| Crystal | Symmetry | Functional | Remark | Result | observed |
|---|---|---|---|---|---|
| Er2Ni2Pb | Cmmm | DFT-r2SCAN | 4f levels left out | calculated energy gap 0.00 eV | - |
| HF/TFA (180 °C, 3000 Pa) | - | B3LYP-D3(BJ) | the pressure is the additive's, beside 1,000 Pa of HF | helper saddle energy (nitride) -0.45 eV; co-reactant-assisted TS energy on oxide 0.26 eV | - |
| Zr3Hg | Pm-3m | DFT-PBEsol | - | cell volume per atom 21.0 A^3/atom | Zr3Hg (Pm-3n): volume 21.48 Å³/atom (diffraction) |
| AlInAsSb as modeled | - | DFT-PBEsol | - | mixing enthalpy ΔH_mix relative to the binaries 86.3 meV/atom | - |